Calculated properties

In the lab, GaSe (P63/mmc) shows a band gap of 2.09 eV (hexagonal). When 2H beta-GaSe is calculated with GW (G0W0 from PBE), the calculated Eg is 1.79 eV.

When tetragonal TeO2Se (P4/mmm, No. 123) is calculated with PBE, the density is 4.622 g/cm^3, the mean nearest-neighbour (NN) spacing is 2.167 Å, the a is 3.908 Å, the unit-cell edge length c is 5.612 Å and the Te-site bond length averaged over the 4 nearest neighbours is 1.954 Å.

When YSc4N5 (C2/m) is calculated with PBE0, the calculated smallest valence-to-conduction band gap at the same k-point is 2.522 eV.

As measured, LiNbO3 (R-3) has a highest zone-centre phonon of 738 cm⁻¹ (powder, Raman scattering). We ran PET-MAD-S 1.6 (machine-learned potential) on monoclinic LiNbO3 (P2_1/c, No. 14) (remark: without LO-TO splitting) and found that its top zone-centre optical mode is 871 cm^-1.

When rhombohedral MgInAlO4 (R3m, No. 160) (uniaxially strained by +2% along [1-100]) is calculated with SevenNet-0 (machine-learned potential), the strain energy is 2.131 meV per atom and the uniaxial stress (+ tensile, − compressive) is 2.989 GPa.

When trigonal ordered GaTe0.5Se0.5 (P3m1, No. 156) (ε_biax = +1.6% in the (0001) plane, all other strains zero) is calculated with r2SCAN+D3(BJ), the strain energy is 4.339 meV per atom and the average of the two in-plane principal stresses (tension taken as positive) is 1.664 GPa.

When trirutile Cr2TeO6 (+1.5% biaxial strain parallel to (001)) is calculated with r2SCAN (remark: not the ground state), the calculated Eg is 1.01 eV.

We ran LDA on zinc-blende AlP (F-43m) and found that its mean atomic volume is 20.1 Å³/atom.